Simulation summary

Experiment gives BiOCl (P4/nmm) a band gap of 3.22 eV.
Task: estimate the QSGW with the vertex result for tetragonal BiOCl (P4/nmm) (on the r2SCAN+rVV10 structure).
Answer: computed band gap 4.26 eV

Experimentally, CsTmCdTe3 (Cmcm) has a band gap of 2.01 eV (orthorhombic).
Q: What does HSE06, corrected for spin-orbit coupling give for cesium thulium cadmium telluride (CsTmCdTe3) (Cmcm, no. 63) (remark: 4f levels left out)?
A: The computed band gap is 2.01 eV.

In experiments on Ba2 In1 Sb1 Se5 (Cmc21), the band gap is 1.92 eV (powder).
Q: What does an optimally tuned hybrid with spin-orbit coupling give for Ba2 In1 Sb1 Se5 (Cmc2_1, no. 36) (using the r2SCAN-rVV10 relaxed structure)?
A: The computed band gap is 1.68 eV.

Measurements on Ni3V2O8 (Cmce) find a band gap of 2.35 eV (Kagome staircase, commensurate antiferromagnetic state, single crystal, 1.6 K, optical absorption).
Q: What does BLYP give for nickel orthovanadate (Cmce, no. 64)?
A: The computed band gap is 1.00 eV.

In the lab, Ba2YInSe5 (Cmc21) shows a band gap of 2.31 eV (powder, diffuse reflectance).
Q: What does BLYP give for barium yttrium indium selenide (Ba2YInSe5) (Cmc2_1, no. 36)?
A: The computed band gap is 1.13 eV.

As measured, LiInTe2 (I-42d) has a band gap of 1.5 eV (tetragonal, direct).
Q: What does G₀W₀@PBE give for chalcopyrite lithium indium telluride (using the r2SCAN-rVV10 relaxed structure)?
A: The computed band gap is 2.49 eV.

Measurements on F2 S3 Sn1 Sr2 (orthorhombic) find a band gap of 3.06 eV.
Task: estimate the r²SCAN0 result for F2 S3 Sn1 Sr2 (Pnma, no. 62) (geometry optimized with r2SCAN).
Answer: computed band gap 4.16 eV

In experiments on CaF2 (Fm-3m), the band gap is 12.0 eV.
Q: What does B3LYP give for calcium fluoride (Fm-3m, no. 225)?
A: The computed band gap is 9.50 eV.

Q: What does r²SCANh give for pyrite-type NiSe2 (Pa-3)?
A: The computed band gap is 1.55 eV.

Task: estimate the r²SCAN+D3 result for K2AgIn3Se6 (C2/c).
Answer: computed band gap 1.62 eV

In the lab, Ba1 Cu1 F1 Te1 (P4/nmm) shows a band gap of 2.3 eV (298 K, bulk sample).
Q: What does r²SCAN with spin-orbit coupling give for Ba1 Cu1 F1 Te1 (P4/nmm, no. 129) (geometry optimized with r2SCAN)?
A: The computed band gap is 1.07 eV.

As measured, ZnGeP2 (I-42d) has a band gap of 2.2 eV (chalcopyrite, 298 K).
Q: What does DD-r²SCANH with spin-orbit coupling give for chalcopyrite zinc germanium phosphide (I-42d, no. 122) (geometry optimized with r2SCAN)?
A: The computed band gap is 1.88 eV.

Experimentally, Br1 In1 Sb2 Se4 (C2/m) has a band gap of 1.35 eV (UV-vis diffuse reflectance).
Task: estimate the HISS result for Br1 In1 Sb2 Se4 (C2/m, no. 12) (using the r2SCAN-rVV10 relaxed structure).
Answer: computed band gap 1.84 eV

Task: estimate the PBE0 result for thallium copper niobium selenide (Tl3CuNb2Se12) (P2_1/c, no. 14).
Answer: computed band gap 2.47 eV

Q: What does HSEsol give for cubic europium(II) fluoride?
A: The computed band gap is 2.43 eV.

Task: estimate the r²SCAN result for FePS3 (C2/m).
Answer: computed band gap 0.60 eV